Computed values

NaAgLi2ZrO4 (Cm) / MACE-MPA-0 (machine-learned potential) / frequency of the highest optical mode at Γ in the computed cell 572.9 cm^-1
AuAg (C2/m) / HSEsol / mean density of states in a window of roughly ±0.4 eV centred on EF 0.214 states/eV per atom
VMoGe4 (C2/m) / r2SCAN+SOC / mean density of states in a window of roughly ±0.2 eV centred on EF 0.380 states/eV per atom
Cs2AgBiCl6 double perovskite (Fm-3m) / r²SCAN / unit cell dimension a 10.81 angstrom / mass density 4.177 g/cm3 / mean NN distance 2.925 angstrom / minimum first-shell distance around Cs 3.824 angstrom / maximum distance from Cs to its first-shell neighbors 3.824 angstrom; vs experimental value: a = 10.793 Å (cubic double perovskite, single crystal, 298 K, single-crystal X-ray diffraction)
MgGa5 (P-62m) / HSE (remark: doubtful) / mean density of states in a window of roughly ±0.2 eV centred on EF 0.369 states/eV per atom
ZnNbPt2 (P4/mmm), on the lattice of MgNbPt2 / GGA-PBEsol / mean density of states in a window of roughly ±0.2 eV centred on EF 0.387 states/eV per atom
Cs4SSe (R-3m) / PET-OMAD-S (machine-learned potential) (remark: without LO-TO splitting) / highest optical phonon frequency at Γ 141 cm^-1
GdAuF6 (R-3) / HSE / net spin moment 0.6 Bohr magnetons per atom
Mg2Cd5Se7 (R3m) / PBEsol+D3(BJ) (remark: doubtful: it includes the strain energy of another functional's geometry) / formation enthalpy -0.7 eV/atom
MgScCu (P-62m) / r2SCAN+rVV10 / calculated bandgap energy 0.0 eV
ZrPd2O6 (P-31m), +1% uniaxial strain along [1-100], other dimensions held / GGA-PBEsol / E_strained − E_unstrained 1.204 meV/atom / longitudinal stress in uniaxial tension (+) or compression (−) 3.436 GPa
D019 WCo3 (P63/mmc), -1% biaxial strain in the (0001) plane / HSE (remark: doubtful) / min. optical phonon freq. at Γ (imag. as negative) -191.4 cm^-1
TlGa3Al2As6 (P3m1), on the lattice of TlGa3Al2P6 / r²SCAN / min. optical phonon freq. at Γ (imag. as negative) 19.69 cm^-1
NiCu3Al2 (P-3m1) / HSE / volume per atom 13 A^3/atom
CaInVF6 (P312), -1.5% uniaxial strain along [0001] / HSE / min. optical phonon freq. at Γ (imag. as negative) 51.68 cm^-1
Fe9Sn2Si (Immm) / GGA-PBEsol / net spin moment 1.5 Bohr magnetons per atom
Nb3Fe3Ni3InGa2 (Imm2) / DFT-LDA (remark: doubtful: it includes the strain energy of another functional's geometry) / enthalpy of mixing ΔH_mix from the F-43m end members NbFeNiGa and NbFeNiIn 5.350 meV/atom
BeCdGe2As4 (I-4) / GGA-PBEsol / min. optical phonon freq. at Γ (imag. as negative) 63.44 cm^-1
hexagonal MoP, +1% biaxial strain in the (0001) plane / WC / volume per atom 14 A^3/atom; vs experimental value: unstrained MoP (P-6m2): volume = 14.35 Å³/atom (diffraction)
V2CuSi (P4/mmm) / HISS / volume per atom 12 A^3/atom
post-perovskite MgGeO3 (Cmcm), +0.5% biaxial strain in the (100) plane / TPSS / volume per atom 9 A^3/atom; vs experimental value: unstrained MgGeO3 (C2/c): volume = 10.88 Å³/atom (293 K, diffraction)
LiHfIrPb (F-43m) / PET-OMat-S (machine-learned potential) / longitudinal sound speed in the polycrystalline material 3.893 km/s / transverse wave speed cT in a polycrystalline solid 2.049 km/s / elastic Debye temperature θD 262.4 K
Y2ScNiCu2Al3 (Amm2) / HSE12s / calculated bandgap energy 0.0 eV
NbTe2 (R3m) / r2SCAN+rVV10 / mean density of states in a window of roughly ±0.2 eV centred on EF 0.925 states/eV per atom / ⟨vF⟩ 2.616 10⁵ m/s